Computed values

[HSE06] O6 Se2 Sn1 (space group P2₁/c, no. 14), temperature: 300, grain: 50: κL,c (300 K, BTE, HSE06) = 4.50 W m⁻¹ K⁻¹, ratio of polycrystalline to single-crystal lattice thermal conductivity for 50 nm grains at 300 K in HSE06 = 60.2 %
[HSE06] chalcopyrite AgGaSe₂, temperature: 300: κL,c (300 K, BTE, HSE06) = 1.16 W m⁻¹ K⁻¹ [experiment: thermal conductivity = 1 W/(m K) (single crystal, along c)]
[HSE06] thortveitite-type In₂Si₂O₇, temperature: 300: κL,c (300 K, BTE, HSE06) = 10.39 W m⁻¹ K⁻¹
[HSE06] magnesium zinc sulfide (MgZnS₂) (space group Pna2₁, no. 33), temperature: 300: κL,c (300 K, BTE, HSE06) = 13.38 W m⁻¹ K⁻¹
[HSE06] AgCuHgGeTe4 (space group I-4), temperature: 300: κL,c (300 K, BTE, HSE06) = 1.39 W m⁻¹ K⁻¹
[HSE06] Ba1 N2 Si1 (space group Cmce, no. 64), temperature: 300: κL,c (300 K, BTE, HSE06) = 8.42 W m⁻¹ K⁻¹
[HSE06] CuAlSiSe4 (space group I-4), temperature: 300: κL,c (300 K, BTE, HSE06) = 6.16 W m⁻¹ K⁻¹
[HSE06] Ga1 O5 Sb1 Sr1 (space group P1̄, no. 2), temperature: 300: κL,c (300 K, BTE, HSE06) = 5.72 W m⁻¹ K⁻¹
[HSE06] barium hafnium oxide (Ba₆HfO₈) (space group Fm3̄m, no. 225), temperature: 300: κL,c (300 K, BTE, HSE06) = 1.70 W m⁻¹ K⁻¹
[HSE06] B2 Mg1 O4 (space group Pbcn, no. 60), temperature: 300: κL,c (300 K, BTE, HSE06) = 4.25 W m⁻¹ K⁻¹
[HSE06] calcium gold oxide (CaAu₂O₄) (space group I4₁/a, no. 88), temperature: 300: κL,c (300 K, BTE, HSE06) = 10.10 W m⁻¹ K⁻¹
[HSE06] adelite CaMg(AsO₄)(OH), temperature: 300: κL,c (300 K, BTE, HSE06) = 2.82 W m⁻¹ K⁻¹
[HSE06] calcium lanthanum silver fluoride (Ca₂LaAgF₈) (space group I4/mmm, no. 139), temperature: 300: κL,c (300 K, BTE, HSE06) = 2.13 W m⁻¹ K⁻¹
[HSE06] perovskite KZnF3 (space group Pm-3m), temperature: 300: κL,c (300 K, BTE, HSE06) = 2.96 W m⁻¹ K⁻¹ [experiment: thermal conductivity = 5.5 W/(m K) (295 K)]
[HSE06] Hg1 S1 Se1 Zn1 (space group R3m, no. 160), temperature: 300: κL,c (300 K, BTE, HSE06) = 1.34 W m⁻¹ K⁻¹
[HSE06] Ag1 Cu1 Hg1 S4 Si1 (space group I4̄, no. 82), temperature: 300: κL,c (300 K, BTE, HSE06) = 0.79 W m⁻¹ K⁻¹
[HSE06] cadmium zinc sulfide (CdZn₄S₅) (space group I4̄, no. 82), temperature: 300: κL,c (300 K, BTE, HSE06) = 14.83 W m⁻¹ K⁻¹
[HSE06] trirutile-type MgTa₂O₆, temperature: 300: κL,c (300 K, BTE, HSE06) = 6.10 W m⁻¹ K⁻¹
[HSE06] Cd1 Ga1 Sb1 Te1 (space group R3m, no. 160), temperature: 300: κL,c (300 K, BTE, HSE06) = 6.73 W m⁻¹ K⁻¹
[HSE06] Ag1 As1 In2 Te2 (space group I4̄m2, no. 119), temperature: 300: κL,c (300 K, BTE, HSE06) = 1.69 W m⁻¹ K⁻¹
[HSE06] copper indium aluminum sulfide (Cu₂InAlS₄) (space group I4̄, no. 82), temperature: 300: κL,c (300 K, BTE, HSE06) = 6.03 W m⁻¹ K⁻¹
[HSE06] hexagonal SrAl₂O₄ (space group P6₃, no. 173), temperature: 300: κL,c (300 K, BTE, HSE06) = 2.10 W m⁻¹ K⁻¹
[HSE06] Hg1 Mg1 P4 Si2 (space group I4̄, no. 82), temperature: 300: κL,c (300 K, BTE, HSE06) = 7.54 W m⁻¹ K⁻¹
[HSE06] iridium antimonide (IrSb₂) (space group P2₁/c, no. 14), temperature: 300: κL,c (300 K, BTE, HSE06) = 23.28 W m⁻¹ K⁻¹